DFT results

Formula; Space group; Theory; Remark; Result; observed
cubic BaNdCr2O6 (barium neodymium chromium oxide); Fm-3m; PBE; -; K0 180 GPa; -
monoclinic Pr2O3 (praseodymium oxide); C2/m; r²SCAN; -; atomic volume 16 Å3/atom; Pr2O3 (P321): volume = 15.40 Å³/atom (diffraction)
double perovskite La2MnCrO6; -; r²SCAN+U; -; "crystal density 6.64 g/cm³; energy relative to competing phases 26 meV atom⁻¹"; -
tetragonal NaCu2F6 (sodium copper fluoride); P41; a test of r²SCAN's magnetic order (no splitting calculated); -; HSE06 mean altermagnetic band splitting 0.000 eV; -
Na2MnBr4; Cmmm; r²SCAN+U; -; enthalpy of formation -1.6 eV per atom; -
AcFeO3; Imma; HSE06; -; enthalpy of formation -2.7 eV per atom; -
hexagonal TlNiCl3 (thallium nickel chloride); P63/mmc; r²SCAN+rVV10; -; theoretical minimum direct band gap 2.47 eV; -
SrCdBiH; R-3m; r²SCANh; -; atomic volume 27 Å3/atom; -
orthorhombic Ca3CrTh2N4 (calcium chromium thorium nitride); Pmm2; the learned potential PET-OMATPES, at its own relaxed structure and not DFT's; -; "average atomic volume at the MLIP-relaxed geometry 19.52 Å3/atom; formation energy from geometry optimization with a machine learning interatomic potential alone -1.100 eV per atom; energy above hull (E_hull) from relaxation with only a machine learning interatomic potential 211 meV atom⁻¹"; -
GdAl3; P63/mmc; r²SCAN; -; "shear modulus G 47 GPa; E-modulus 115 GPa"; -
rhombohedral Th3N4 (thorium nitride); R-3m; r²SCAN+rVV10; -; net magnetic moment μ 0.0 Bohr magnetons per atom; -
imiterite Ag2HgS2; -; r²SCAN+D4; -; enthalpy of formation -0.2 eV per atom; -
hexagonal Ta2Mo3B4 (tantalum molybdenum boride); P-6m2; PBE; -; net magnetic moment μ 0.0 Bohr magnetons per atom; -
half-Heusler TiFeSb; -; PBE; -; net magnetic moment μ 0.3 Bohr magnetons per atom; -
trigonal ordered Ba0.5Sr0.5Fe2O4; P31m; r²SCAN; -; theoretical minimum direct band gap 2.78 eV; -
LaCoSi; P4/nmm; r²SCAN+rVV10; -; enthalpy of formation -0.6 eV per atom; -
tetragonal KMn2AsS; I4mm; HSE06; -; theoretical band gap 1.6 eV; -
orthorhombic BeBrF; Cmc21; HSE06; -; theoretical band gap 6.8 eV; -
orthorhombic PdSn2 intermetallic; Cmce; r²SCAN; -; atomic volume 22 Å3/atom; PdSn2 (I41/acd): volume = 21.37 Å³/atom (diffraction)
ZnMoO4; P63mc; r²SCAN; -; enthalpy of formation -1.9 eV per atom; ZnMoO4 (P-1): formation enthalpy = -1139.7 kJ/mol
modified pyrochlore RbNiCrF6; Imma; r²SCAN+U+rVV10; -; "site magnetic moment (max.) 2.38 μB; saturation magnetisation μ_0M_s 0.09 T; magnetic energy difference ΔE = E_other − EFM (lowest-energy other order) -8 meV per magnetic atom"; -
ZrBeB; P63/mmc; r²SCAN; -; "crystal density 5.24 g/cm³; energy relative to competing phases 20 meV atom⁻¹; E_coh 5.86 eV per atom; density of states at the Fermi energy 0.36 per eV per atom"; -
hexagonal URhSi (uranium rhodium silicide); P-62m; r²SCAN; the magnetic order is undecided; net magnetic moment μ 0.0 Bohr magnetons per atom; URhSi (Pnma): saturation moment per atom = 0.1903 μB (single crystal, 2 K, SQUID magnetometry)
rhombohedral ZrCl2 (zirconium chloride); R3m; PBE; -; "crystal density 3.55 g/cm³; energy relative to competing phases -62 meV atom⁻¹; E_coh 4.73 eV per atom"; -
rhombohedral YAuS2 (yttrium gold sulfide); R-3m; r²SCAN+rVV10; -; atomic volume 21 Å3/atom; -
tetragonal Be3As2 (beryllium arsenide); I-42d; the RPA on formation and cohesion (on PBEsol's orbitals); -; atomisation energy per atom within the random phase approximation (RPA) 3.24 eV per atom; -
CaSb2; P21/m; r²SCAN+rVV10; -; enthalpy of formation -0.7 eV per atom; -
orthorhombic BaCeW2N6 (barium cerium tungsten nitride); Amm2; r²SCAN; -; atomic volume 14 Å3/atom; -
GdPd3Te4; Pm-3n; r²SCAN; -; atomic volume 26 Å3/atom; -
tetragonal NaBaInP2 (sodium barium indium phosphide); I-4m2; HSEsol; -; net magnetic moment μ 0.0 Bohr magnetons per atom; -
triclinic Tl2Hg3S4 (thallium mercury sulfide); P1; an optimally tuned hybrid (PBE-based); -; "SR exact-exchange weight from optimal tuning 21.8 %; spread Ω of the Wannier function used in the optimal tuning 2.55 Å²"; -
CaBe2Si2; I4/mmm; r²SCAN; -; "crystal density 2.52 g/cm³; E_coh 4.06 eV per atom; density of states at the Fermi energy 0.19 per eV per atom"; -